DFT results

Crystal & Symmetry & System & experiment & Method & Remark & Result \\
\hline
ZnReTaY & F-43m & cell parameters taken from ScTaReZn & - & DFT (PBE) & - & DOS within ~0.2 eV of E_F 0.706 states/eV per atom; mean Fermi velocity ⟨v_F⟩ 3.485 10⁵ m/s \\
VTa₃ & P2/m & (001) in-plane biaxial strain of -1.6% & - & DFT (PBEsol) & - & DOS within ~0.2 eV of E_F 1.444 states/eV per atom; strain energy per atom 7.004 meV atom⁻¹; half-trace of the in-plane stress tensor (compression negative) -4.445 GPa \\
Co₃Hf₃Ge₂Si & P-6 & cell parameters taken from Ti₃Co₃Ge₂Si & - & DFT (PBEsol) & - & DOS within ~0.2 eV of E_F 0.599 states/eV per atom \\
Ag5AuSn2 & Pmm2 & - & - & DFT (PBE) & - & DOS within ~0.2 eV of E_F 0.297 states/eV per atom \\
Zn₄S₃Se & Cmmm & - & - & DFT (PBE) & doubtful & DOS within ~0.2 eV of E_F 0.162 states/eV per atom \\
MoTi₃CN₃ & Amm2 & - & - & DFT-LDA & - & DOS within ~0.2 eV of E_F 0.346 states/eV per atom \\
ZrSeTe & P6₃mc & - & - & optB88-vdW & doubtful & DOS within ~0.2 eV of E_F 0.147 states/eV per atom \\
WC-type MoN & P-6m2 & - & - & DFT (PBEsol) & - & DOS within ~0.2 eV of E_F 0.527 states/eV per atom; mean Fermi velocity ⟨v_F⟩ 6.449 10⁵ m/s \\
PdPt₃Co₄ & Pmmm & under an applied pressure of 16 GPa & - & revTPSS & - & DOS within ~0.2 eV of E_F 0.907 states/eV per atom; spin polarisation near the Fermi level -58.74 %; maximum local spin moment 1.812 μ_B \\
Bi₄Mn₂AlCa & Pmm2 & - & - & DFT-LDA & doubtful & DOS within ~0.2 eV of E_F 0.719 states/eV per atom \\
YCo5 & P6/mmm & - & ordered moment 1.77 μB (for Co, polarized neutron diffraction) & DFT-LDA & - & DOS within ~0.2 eV of E_F 1.758 states/eV per atom; spin polarisation near the Fermi level -63.99 %; maximum local spin moment 1.405 μ_B \\
Zn2PbSn & Pm & on the lattice of Zn2PbBi & - & DFT (PBE) & - & DOS within ~0.2 eV of E_F 0.440 states/eV per atom; mean Fermi velocity ⟨v_F⟩ 10.18 10⁵ m/s \\